Computed values

According to LDA, LiP5 (space group #33) has a computed VBM–CBM gap of 1.2 eV.
At the PBEsol level, the (110) GeNiPtSi surface (space group #99) (4.7 Å film) shows a computed VBM–CBM gap of 0.0 eV.
According to PBEsol, Mg2Si (space group #225) (remark: doubtful: the gap is so narrow that the bands may be crossed or inverted) has a computed VBM–CBM gap of 0.1 eV. Experiment gives it a band gap of 0.77 eV (cubic).
According to SCAN, the (11-20) ordered AlAs0.5Sb0.5 surface (space group #160) (12.6 Å film) has a computed VBM–CBM gap of 0.9 eV.
According to HSE06@PBE, the (100) surface of In2AlAs3 (space group I-4m2) (8.5 Å film) has a computed VBM–CBM gap of 1.6 eV.
At the BLYP level, the (100) LaTe2 surface (space group #28) (20.3 Å film) shows a computed VBM–CBM gap of 0.0 eV.
According to PBE+D3(BJ), a sheet of BiSbSeTe2 has a computed VBM–CBM gap of 0.7 eV.
At the r²SCAN+D4 level, the (10-10) Al3Lu surface (space group #194) (10.5 Å film) shows a computed VBM–CBM gap of 0.0 eV. Experimentally, bulk Al3Lu (Pm-3m) has a band gap of 0 eV (a metal, no gap).
According to LDA, the (11-20) C3GeSi3Sn surface (space group #160) (8.4 Å film) (remark: doubtful: the gap is so narrow that the bands may be crossed or inverted) has a computed VBM–CBM gap of 0.0 eV.
At the optB86b-vdW level, ordered Ga0.5Al0.5 (space group #166) shows a computed VBM–CBM gap of 0.0 eV.
At the HSE03 level, the (010) Hf2O7Y2 surface (space group #12) (4.7 Å film) shows a computed VBM–CBM gap of 4.2 eV.
At the HSE06 level, a sheet of rhombohedral Sb2Se3 (space group R-3m) (2 layers) shows a computed VBM–CBM gap of 0.7 eV. In the lab, bulk Sb2Se3 (phase not stated) shows a band gap of 1.2 eV (direct, approximate).